{"compound": "CdHfO3", "space_group": "R-3", "method": "r²SCAN", "E_f [eV/atom]": -2.84}
{"compound": "Cu2ZnO4", "space_group": "I41/a", "system": "+2.4% biaxial strain in the (001) plane, other dimensions held", "method": "r²SCAN", "E(ε) − E(0) [meV per atom]": 11.04, "⟨σ_∥⟩ (tension positive) [GPa]": 7.521}
{"compound": "NaAlSiTe4", "space_group": "I-4", "method": "HSE06", "computed electronic band gap [eV]": 2.51}
{"compound": "HfCo2Ga", "space_group": "P4_2/mmc", "method": "GGA-PBEsol", "calculated density [g cm⁻³]": 11.46, "avg. NN distance r_NN [Å]": 2.558, "a-axis length [Å]": 5.954, "unit cell dimension c [Å]": 5.984}
{"compound": "YAlCl6", "space_group": "C2", "system": "-2% biaxial strain in the (001) plane", "method": "v2-sregTM", "computed direct band gap [eV]": 4.835}
{"compound": "BaHgSi", "space_group": "P6_3/mmc", "method": "GGA-PBEsol", "E_f [eV/atom]": -0.47}
{"compound": "VSb3N5", "space_group": "Cm", "method": "r²SCAN", "mean density of states in a window of roughly ±0.2 eV centred on E_F [states/eV per atom]": 0.234}
{"compound": "Ru2CoSn", "space_group": "F-43m", "system": "on the lattice of Fe2CoSn", "method": "MS1", "mean density of states in a window of roughly ±0.2 eV centred on E_F [states/eV per atom]": 0.937, "mean Fermi speed [10⁵ m/s]": 2.954, "spin polarisation near the Fermi level [%]": 20.39, "largest single-site spin moment (m_max) [μ_B]": 1.568}
{"compound": "Rh4Ni", "space_group": "R-3m", "method": "GGA-PBEsol", "a-axis length [Å]": 2.652, "unit cell dimension c [Å]": 31.95, "calculated density [g cm⁻³]": 12.04, "avg. NN distance r_NN [Å]": 2.593}
{"compound": "TiMnCoGa", "space_group": "F-43m", "system": "-1.6% biaxial strain in the (001) plane", "method": "GGA-PBEsol", "atomic orbital magnetic moment (most magnetic element) [μ_B]": 0.043, "E(ε) − E(0) [meV per atom]": 5.871, "⟨σ_∥⟩ (tension positive) [GPa]": -4.786}
{"compound": "CoNi7", "space_group": "P-6m2", "method": "EAM (force field)", "lowest zone-center optical phonon frequency (negative if imaginary) [1/cm]": 136.2}
{"compound": "C18H10Cl2O2S2", "space_group": "P-1", "system": "-0.75% uniaxial strain along [100]", "method": "HSE06+D3", "computed direct band gap [eV]": 2.061, "E(ε) − E(0) [meV per atom]": 0.096, "uniaxial stress (+ tensile, − compressive) [GPa]": -0.103, "measured": "unstrained C18H10Cl2O2S2 (P-1): optical gap = 2.08 eV (295 K, optical spectroscopy)"}